Calculated properties

With PET-OMAD-S (machine-learned potential), we obtain for BeCdZnSe3 (Imm2) a shear modulus (VRH average) of 26.26 GPa, a Young's modulus E in the Hill approximation of 69.06 GPa, a Poisson's ratio ν<sub>H</sub> in the Hill approximation of 0.315, a longitudinal sound velocity v<sub>l</sub> (polycrystalline) of 4.284 km/s, a polycrystalline transverse sound velocity of 2.227 km/s and a Debye temperature Θ<sub>D</sub> from the average sound velocity of 264.2 K. With PET-MAD-S 1.6 (machine-learned potential), we obtain for Mg2LaInSi (I4mm) a shear modulus (VRH average) of 37.65 GPa, a Young's modulus E in the Hill approximation of 93.73 GPa, an elastic constant C<sub>11</sub> of 103.0 GPa, an elastic constant C<sub>12</sub> of 45.72 GPa, an elastic constant C<sub>13</sub> of 37.34 GPa and an elastic constant C<sub>33</sub> of 104.2 GPa. With PET-OMAD-S (machine-learned potential), we obtain for Nb<sub>9</sub>Ta<sub>2</sub> (C2/m) a shear modulus (VRH average) of 21.67 GPa, a Young's modulus E in the Hill approximation of 62.05 GPa, a Poisson's ratio ν<sub>H</sub> in the Hill approximation of 0.432, a longitudinal sound velocity v<sub>l</sub> (polycrystalline) of 4.192 km/s, a polycrystalline transverse sound velocity of 1.450 km/s and a Debye temperature Θ<sub>D</sub> from the average sound velocity of 188.9 K. Calculations on C<sub>6</sub>H<sub>28</sub>N<sub>6</sub>S<sub>6</sub>Si<sub>2</sub> (P-1) with MACE-MPA-0 (machine-learned potential) yield a shear modulus (VRH average) of 5.73 GPa, a Young's modulus E in the Hill approximation of 15.42 GPa, a Poisson's ratio ν<sub>H</sub> in the Hill approximation of 0.346, a longitudinal sound velocity v<sub>l</sub> (polycrystalline) of 4.285 km/s, a polycrystalline transverse sound velocity of 2.079 km/s and a Debye temperature Θ<sub>D</sub> from the average sound velocity of 309.9 K. With r²SCAN, we obtain for CrNi<sub>3</sub> (Pmmm) (remark: doubtful) a shear modulus (VRH average) of 95.29 GPa, a Young's modulus E in the Hill approximation of 241.9 GPa, a Poisson's ratio ν<sub>H</sub> in the Hill approximation of 0.269, a longitudinal sound velocity v<sub>l</sub> (polycrystalline) of 5.932 km/s, a polycrystalline transverse sound velocity of 3.334 km/s and a Debye temperature Θ<sub>D</sub> from the average sound velocity of 495.9 K. With PET-MAD-S 1.6 (machine-learned potential), we obtain for B4NP2As (P3m1) a shear modulus (VRH average) of 95.32 GPa, a Young's modulus E in the Hill approximation of 242.9 GPa, an elastic constant C<sub>11</sub> of 299.0 GPa, an elastic constant C<sub>12</sub> of 162.2 GPa, an elastic constant C<sub>13</sub> of 49.41 GPa and an elastic constant C<sub>33</sub> of 501.9 GPa. Calculations on Ag<sub>2</sub>Al<sub>5</sub>Cu<sub>2</sub>Ni (Cm) with PET-OMat-S (machine-learned potential) yield a shear modulus (VRH average) of 51.32 GPa, a Young's modulus E in the Hill approximation of 131.8 GPa, a Poisson's ratio ν<sub>H</sub> in the Hill approximation of 0.284, a longitudinal sound velocity v<sub>l</sub> (polycrystalline) of 5.398 km/s, a polycrystalline transverse sound velocity of 2.963 km/s and a Debye temperature Θ<sub>D</sub> from the average sound velocity of 396.7 K. Calculations on Al<sub>2</sub>Ga<sub>2</sub>S<sub>5</sub>Se (C2) with PET-OMat-S+D3(BJ) (machine-learned potential) yield a shear modulus (VRH average) of 38.14 GPa, a Young's modulus E in the Hill approximation of 100.4 GPa, a Poisson's ratio ν<sub>H</sub> in the Hill approximation of 0.316, a longitudinal sound velocity v<sub>l</sub> (polycrystalline) of 5.975 km/s, a polycrystalline transverse sound velocity of 3.100 km/s and a Debye temperature Θ<sub>D</sub> from the average sound velocity of 393.4 K. With PET-OMat-S (machine-learned potential), we obtain for Zn2HgSe2Te (Cm) a shear modulus (VRH average) of 20.62 GPa, a Young's modulus E in the Hill approximation of 53.81 GPa, a Poisson's ratio ν<sub>H</sub> in the Hill approximation of 0.305, a longitudinal sound velocity v<sub>l</sub> (polycrystalline) of 3.454 km/s, a polycrystalline transverse sound velocity of 1.830 km/s and a Debye temperature Θ<sub>D</sub> from the average sound velocity of 201.2 K. Experiment gives HfO2 (P21/c) a shear modulus of 109.2 GPa (powder, sonic resonance at room temperature). Experiment gives HfO2 (phase not stated) a Young's modulus of 220 GPa and a Poisson's ratio of 0.2. Calculations on cubic HfO2 (Fm-3m) with PET-OMat-S (machine-learned potential) yield a shear modulus (VRH average) of 116.3 GPa, a Young's modulus E in the Hill approximation of 301.6 GPa, an elastic constant C<sub>11</sub> of 559.4 GPa, an elastic constant C<sub>12</sub> of 91.23 GPa, an elastic constant C<sub>44</sub> of 69.80 GPa and a Poisson's ratio ν<sub>H</sub> in the Hill approximation of 0.297. Calculations on AsNb<sub>3</sub>P<sub>3</sub>Ta (Cm) with PET-MAD-S 1.6 (machine-learned potential) yield a shear modulus (VRH average) of 97.82 GPa, a Young's modulus E in the Hill approximation of 245.3 GPa, a Poisson's ratio ν<sub>H</sub> in the Hill approximation of 0.254, a longitudinal sound velocity v<sub>l</sub> (polycrystalline) of 6.095 km/s, a polycrystalline transverse sound velocity of 3.501 km/s and a Debye temperature Θ<sub>D</sub> from the average sound velocity of 456.4 K. Calculations on Al<sub>3</sub>CoNi<sub>2</sub> (P3m1) with MACE-MPA-0 (machine-learned potential) yield a shear modulus (VRH average) of 52.57 GPa, a Young's modulus E in the Hill approximation of 139.8 GPa, an elastic constant C<sub>11</sub> of 193.4 GPa, an elastic constant C<sub>12</sub> of 105.5 GPa, an elastic constant C<sub>13</sub> of 86.63 GPa and an elastic constant C<sub>33</sub> of 295.9 GPa. Calculations on Mg2SiSe4 (P-3m1) with MACE-MPA-0 (machine-learned potential) yield a shear modulus (VRH average) of 13.80 GPa, a Young's modulus E in the Hill approximation of 37.05 GPa, an elastic constant C<sub>11</sub> of 47.39 GPa, an elastic constant C<sub>12</sub> of 33.06 GPa, an elastic constant C<sub>13</sub> of 24.61 GPa and an elastic constant C<sub>33</sub> of 104.9 GPa. With GGA-PBEsol, we obtain for Ga<sub>2</sub>NiRuZr<sub>8</sub> (P422) a shear modulus (VRH average) of 28.91 GPa, a Young's modulus E in the Hill approximation of 80.26 GPa, an elastic constant C<sub>11</sub> of 179.8 GPa, an elastic constant C<sub>12</sub> of 106.3 GPa, an elastic constant C<sub>13</sub> of 89.40 GPa and an elastic constant C<sub>33</sub> of 153.8 GPa. Calculations on AgHfZr (Immm) with PET-MAD-S 1.6 (machine-learned potential) yield a shear modulus (VRH average) of 46.43 GPa, a Young's modulus E in the Hill approximation of 120.7 GPa, a highest Gamma-point phonon wavenumber of the calculated cell of 198.6 cm-1, a ΔE relative to the P4/mmm configuration of -0.423 meV per atom, a Poisson's ratio ν<sub>H</sub> in the Hill approximation of 0.300 and a longitudinal sound velocity v<sub>l</sub> (polycrystalline) of 4.029 km/s. With SevenNet-0 (machine-learned potential), we obtain for Co<sub>3</sub>La<sub>2</sub>MnP<sub>4</sub> (P-4m2) a shear modulus (VRH average) of 51.89 GPa, a Young's modulus E in the Hill approximation of 137.5 GPa, an elastic constant C<sub>11</sub> of 221.3 GPa, an elastic constant C<sub>12</sub> of 106.9 GPa, an elastic constant C<sub>13</sub> of 94.72 GPa and an elastic constant C<sub>33</sub> of 163.3 GPa. With PET-OMat-S (machine-learned potential), we obtain for Cr<sub>8</sub>Ni (I4/mmm) a shear modulus (VRH average) of 51.46 GPa, a Young's modulus E in the Hill approximation of 142.7 GPa, an elastic constant C<sub>11</sub> of 322.6 GPa, an elastic constant C<sub>12</sub> of 152.8 GPa, an elastic constant C<sub>13</sub> of 144.1 GPa and an elastic constant C<sub>33</sub> of 359.8 GPa. Calculations on CdGa2O4 (R3m) with r²SCAN yield a shear modulus (VRH average) of 51.37 GPa, a Young's modulus E in the Hill approximation of 140.5 GPa, an elastic constant C<sub>11</sub> of 266.9 GPa, an elastic constant C<sub>12</sub> of 136.0 GPa and an elastic constant C<sub>13</sub> of 121.6 GPa. With SevenNet-l3i5 (machine-learned potential), we obtain for Mn3CP (Cmcm, no. 63) (remark: doubtful: it relaxed to a cell whose proportions differ from the given one's by over 8%) a shear modulus (VRH average) of 58.34 GPa, a Young's modulus E in the Hill approximation of 160.0 GPa, a Poisson's ratio ν<sub>H</sub> in the Hill approximation of 0.371, a longitudinal sound velocity v<sub>l</sub> (polycrystalline) of 6.500 km/s, a polycrystalline transverse sound velocity of 2.943 km/s and a Debye temperature Θ<sub>D</sub> from the average sound velocity of 454.9 K. Calculations on MgSeTeZn (Pmm2) with PET-MAD-S 1.6 (machine-learned potential) yield a shear modulus (VRH average) of 19.99 GPa, a Young's modulus E in the Hill approximation of 52.42 GPa, a Poisson's ratio ν<sub>H</sub> in the Hill approximation of 0.311, a longitudinal sound velocity v<sub>l</sub> (polycrystalline) of 4.045 km/s, a polycrystalline transverse sound velocity of 2.119 km/s and a Debye temperature Θ<sub>D</sub> from the average sound velocity of 233.4 K. With PET-OMat-S (machine-learned potential), we obtain for FePd<sub>8</sub>Pt<sub>3</sub> (P2/m) a shear modulus (VRH average) of 56.12 GPa, a Young's modulus E in the Hill approximation of 150.2 GPa, a Poisson's ratio ν<sub>H</sub> in the Hill approximation of 0.338, a longitudinal sound velocity v<sub>l</sub> (polycrystalline) of 4.098 km/s, a polycrystalline transverse sound velocity of 2.026 km/s and a Debye temperature Θ<sub>D</sub> from the average sound velocity of 273.9 K. With PET-MAD-S 1.6 (machine-learned potential), we obtain for ZrTi6Sn4 (R-3m) a shear modulus (VRH average) of 26.46 GPa, a Young's modulus E in the Hill approximation of 73.38 GPa, an elastic constant C<sub>11</sub> of 168.2 GPa, an elastic constant C<sub>12</sub> of 88.24 GPa, an elastic constant C<sub>13</sub> of 53.53 GPa and an elastic constant C<sub>33</sub> of 248.8 GPa. Calculations on Ca2Pt2Pd2P3 (I-4m2) with PET-MAD-S 1.6 (machine-learned potential) yield a shear modulus (VRH average) of 39.74 GPa, a Young's modulus E in the Hill approximation of 107.0 GPa, an elastic constant C<sub>11</sub> of 185.6 GPa, an elastic constant C<sub>12</sub> of 81.44 GPa, an elastic constant C<sub>13</sub> of 74.64 GPa and an elastic constant C<sub>33</sub> of 218.5 GPa. Calculations on Cl<sub>6</sub>In<sub>2</sub>NaTi (R-3) with PET-OMat-S (machine-learned potential) yield a shear modulus (VRH average) of 5.08 GPa, a Young's modulus E in the Hill approximation of 13.81 GPa, a Poisson's ratio ν<sub>H</sub> in the Hill approximation of 0.358, a longitudinal sound velocity v<sub>l</sub> (polycrystalline) of 2.732 km/s, a polycrystalline transverse sound velocity of 1.285 km/s and a Debye temperature Θ<sub>D</sub> from the average sound velocity of 142.3 K. Calculations on chalcopyrite MgSb<sub>2</sub>Sn with GGA-PBEsol yield a shear modulus (VRH average) of 15.74 GPa, a Young's modulus E in the Hill approximation of 41.67 GPa, an elastic constant C<sub>11</sub> of 52.88 GPa, an elastic constant C<sub>12</sub> of 32.50 GPa and an elastic constant C<sub>13</sub> of 32.59 GPa. With MACE-MPA-0 (machine-learned potential), we obtain for Hg<sub>3</sub>Te<sub>4</sub>Zn (Amm2) a shear modulus (VRH average) of 15.00 GPa, a Young's modulus E in the Hill approximation of 39.55 GPa, a Poisson's ratio ν<sub>H</sub> in the Hill approximation of 0.318, a longitudinal sound velocity v<sub>l</sub> (polycrystalline) of 2.845 km/s, a polycrystalline transverse sound velocity of 1.469 km/s and a Debye temperature Θ<sub>D</sub> from the average sound velocity of 149.5 K. Calculations on Cl<sub>6</sub>CsGeSb (P312) with GGA-PBEsol (remark: doubtful: the cell is unstable against strain in DFT) yield a shear modulus (VRH average) of 3.57 GPa, a Young's modulus E in the Hill approximation of 9.83 GPa, an elastic constant C<sub>11</sub> of 22.64 GPa, an elastic constant C<sub>12</sub> of 16.42 GPa, an elastic constant C<sub>13</sub> of 10.09 GPa and an elastic constant C<sub>33</sub> of 13.17 GPa. Calculations on NiAs-type chromous sulfide (fixed TiS cell) with SevenNet-0 (machine-learned potential) yield a shear modulus (VRH average) of 16.05 GPa, a Young's modulus E in the Hill approximation of 26.74 GPa, an elastic constant C<sub>11</sub> of 27.92 GPa, an elastic constant C<sub>12</sub> of -22.79 GPa, an elastic constant C<sub>13</sub> of 1.88 GPa and an elastic constant C<sub>33</sub> of 79.44 GPa. Calculations on MnNa<sub>2</sub>S<sub>2</sub> (Ibam) with PET-OMat-S (machine-learned potential) (remark: not the ground state) yield a shear modulus (VRH average) of 13.53 GPa, a Young's modulus E in the Hill approximation of 35.12 GPa, a Poisson's ratio ν<sub>H</sub> in the Hill approximation of 0.298, a longitudinal sound velocity v<sub>l</sub> (polycrystalline) of 4.355 km/s, a polycrystalline transverse sound velocity of 2.338 km/s and a Debye temperature Θ<sub>D</sub> from the average sound velocity of 276.8 K. With GGA-PBEsol, we obtain for magnesium gallium selenide (P-42m) a shear modulus (VRH average) of 19.61 GPa, a Young's modulus E in the Hill approximation of 50.66 GPa, an elastic constant C<sub>11</sub> of 62.74 GPa, an elastic constant C<sub>12</sub> of 45.17 GPa and an elastic constant C<sub>13</sub> of 26.82 GPa. With PET-OMat-S (machine-learned potential), we obtain for HfNi<sub>4</sub>Ru (F-43m) a shear modulus (VRH average) of 94.65 GPa, a Young's modulus E in the Hill approximation of 245.1 GPa, an elastic constant C<sub>11</sub> of 313.4 GPa, an elastic constant C<sub>12</sub> of 142.2 GPa, an elastic constant C<sub>44</sub> of 101.2 GPa and a Poisson's ratio ν<sub>H</sub> in the Hill approximation of 0.295. Calculations on LaHfNbO6 (P312) with r²SCAN yield a shear modulus (VRH average) of 57.37 GPa, a Young's modulus E in the Hill approximation of 151.9 GPa, an elastic constant C<sub>11</sub> of 280.9 GPa, an elastic constant C<sub>12</sub> of 143.0 GPa and an elastic constant C<sub>13</sub> of 95.30 GPa.